Calculated properties

When rocksalt strontium sulfide is calculated with r2SCAN, the depth of absorption at 30.4 nm by TDDFT is 43.5 nm, the depth of absorption at 58.4 nm by TDDFT is 14.6 nm, the reflectance at 30.4 nm by TDDFT is 0.90 % and the reflectance at 58.4 nm by TDDFT is 2.6 %. We ran r2SCAN on Sr9Sn3N2 [P-3m1] and found that its bulk modulus is 35 GPa. When berndtite (tin disulfide) [P3̄m1] (temperature: 600, bands: hse06, carriers: holes, doping: 19) is calculated with perturbation theory (r2SCAN), the electronic permittivity, as AMSET was given it is 6.7. When CuGa₃P₂Se₂ [P4̄m2] is calculated with HSE06, the calculated least direct gap is 1.55 eV, the density is 4.81 g/cm³ and the energy above competing phases is 9 meV/atom. When the TaW₃ (010) surface [Immm] is calculated with r2SCAN, the surface energy is 3.37 J/m². We ran RPBE on Sr₂Rh₁₂Si₇ [P6̄] (compare: mixture) and found that its volume in RPBE is 15.66 Å³ per atom and its formation energy in RPBE is -0.800 eV per atom. When Ga₂AlAs₃ [I4̄m2] is calculated with r2SCAN, the density is 4.75 g/cm³, the energy above competing phases is 3 meV/atom and the cohesive energy is 3.49 eV/atom. We ran r2SCAN+rVV10 on Ba₃SrCa₂W₂O₁₂ [Pm] and found that its net magnetic moment is 0.00 μB per atom. Experiment gives CdS (F-43m) a formation enthalpy of -147.6 kJ/mol (powder, 298 K, oxide melt drop solution calorimetry). When zincblende cadmium sulfide is calculated with r2SCAN+rVV10, the formation energy is -0.79 eV per atom. We ran r2SCAN on lutetium carbodiimide [R3̄c] and found that its lattice thermal conductivity in its best direction at 300 K by the Boltzmann equation in r2SCAN is 4.74 W/(m K). We ran Boltzmann equation in r2SCAN on Cu₂MgSiTeSe₃ [Cm] and found that its share of the lattice thermal conductivity that is tunnelling between modes in r2SCAN at 300 K is 2.31 %, its ratio of the best direction's lattice thermal conductivity to the worst's at 300 K by the Boltzmann equation in r2SCAN is 1.17, its lattice thermal conductivity in its worst direction at 300 K by the Boltzmann equation in r2SCAN is 4.08 W/(m K), its mean width of the phonons, as a share of their frequency, in r2SCAN at 300 K is 2.2 % and its mean lattice thermal conductivity at 300 K by the Boltzmann equation in r2SCAN is 4.37 W/(m K). We ran r2SCAN+U on Ra₂Cu₃O₅ [Cmmm] and found that its formation energy is -1.56 eV per atom. We ran r2SCAN+rVV10 on indium monotelluride [Fm3̄m] and found that its net magnetic moment is 0.00 μB per atom. We ran r2SCAN on CaBi2Ta2O9 [Cmc21] and found that its density is 8.55 g/cm³, its energy above competing phases is -25 meV/atom and its cohesive energy is 6.04 eV/atom. We ran r2SCAN on the tetragonal magnesium orthotitanate (001) surface and found that its surface energy is 1.21 J/m². We ran strained cells' stresses (r2SCAN+rVV10) on Bi₂Te₂Se [R3̄m] (temperature: 600, bands: hse06, carriers: holes, doping: 19) and found that its longitudinal modulus, as AMSET was given it is 54 GPa. We ran r2SCAN on LiPt8P2 [C2/m] and found that its formation energy is -0.42 eV per atom. When Ca₃Ti₂O₇ [Cmc2₁] is calculated with r2SCAN, the lattice thermal conductivity along a at 300 K by the Boltzmann equation in r2SCAN is 3.19 W/(m K), the lattice thermal conductivity along b at 300 K by the Boltzmann equation in r2SCAN is 3.51 W/(m K), the lattice thermal conductivity along c at 300 K by the Boltzmann equation in r2SCAN is 3.56 W/(m K), the free path beyond which half of the heat is carried at 300 K by the Boltzmann equation in r2SCAN is 16.3 nm, the mean lattice thermal conductivity with one isotope of each element at 300 K by the Boltzmann equation in r2SCAN is 3.43 W/(m K) and the share of the heat-carrying phonons' scattering that is by four-phonon collisions at 300 K by the Boltzmann equation in r2SCAN is 9.1 %. We ran r2SCAN on Pt₄Cu₅Al [P1̄] and found that its density is 14.12 g/cm³, its energy above competing phases is 29 meV/atom, its cohesive energy is 4.96 eV/atom and its states at Fermi level is 0.34 per eV per atom. When YIn(BO₃)₂ [R3̄] is calculated with r2SCANh, of the electrons alone, at long wavelengths, the birefringence is 0.082 and the refractive index is 1.782. When UNiGe [Pnma] is calculated with r2SCAN, from the optical spectrum, the plasma energy of the free electrons is 0.90 eV. We ran r2SCAN+U on MnVO4 [Cmcm] and found that its largest atomic moment is 3.37 μB, its magnetisation is 0.00 T and its lead of parallel spins over the best other order is -41 meV per magnetic atom. When Hg3ZnS4 [I-42m] is calculated with HSE06, the calculated band gap is 1.01 eV. When the α-cobalt(II) iodide (101̄1) surface is calculated with r2SCAN+rVV10 (remark: perhaps lowered by a distortion), the surface energy is 0.30 J/m².